With r2SCAN, we obtain for ordered NaReAs0.5P0.5 (space group P4mm) (-1.5% biaxial strain in the (001) plane) a calculated energy band gap of 0.00 eV. Calculations on CaBi2 (space group Cmcm) with LDA yield a calculated energy band gap of 0.00 eV. Experimentally, it has a band gap of 0 eV (a metal, no gap). Calculations on HfSiC2 (space group R3m) (+1.12% shear strain between [11-20] and [1-100]) with HSE06@PBE yield a calculated energy band gap of 2.04 eV. Calculations on Ga2AlN3 (space group P3m1) (+1.6% biaxial strain in the (10-10) plane) with GLLB-SC yield a calculated energy band gap of 3.50 eV. In the lab, Ga2AlN3 (alloy, P63mc) shows a band gap of 4.09 eV (film, photoluminescence peak). With HSE03, we obtain for LiCuTa2O6 (space group R3) a calculated energy band gap of 2.22 eV. Calculations on RbSnBr3 (space group Pm-3m) with LDA yield a calculated energy band gap of 0.23 eV. With GFN1-xTB (tight binding), we obtain for ordered W0.5Mo0.5S0.75Se1.25 (space group P3m1) (+0.75% biaxial strain in the (0001) plane) a calculated energy band gap of 0.61 eV. With PBEsol, we obtain for Ge4ScBi3Te10 (space group Pm) (remark: doubtful) a calculated energy band gap of 0.42 eV. With rSCAN, we obtain for ordered Mg0.5Cd0.5Ti2O4 (space group F-43m) a calculated energy band gap of 0.00 eV. Calculations on BaPbTi2O6 (space group Amm2) (+0.75% biaxial strain in the (001) plane) with HSE03 yield a calculated energy band gap of 3.29 eV. With rev-vdW-DF2, we obtain for ordered W0.5Mo0.5Te2 (space group Cm) (+2% biaxial strain in the (100) plane) a calculated energy band gap of 0.58 eV. With HSE06@PBE, we obtain for ordered In0.1Ga0.1Al0.8As (space group Cm) (+1% biaxial strain in the (100) plane) a calculated energy band gap of 1.79 eV. With LDA, we obtain for Sc2Ge2Se5 (space group P-3m1) a calculated energy band gap of 0.67 eV. Calculations on PbGeSi14 (space group P-42m) (+1.6% uniaxial strain along [001]) with HSE06 yield a calculated energy band gap of 0.55 eV. Calculations on NaAgSc2S4 (space group C2/m) (at 1 GPa) with PBE yield a calculated energy band gap of 1.12 eV. With PBE0+D4, we obtain for CuSbCl4 (space group P2/m) a calculated energy band gap of 2.87 eV.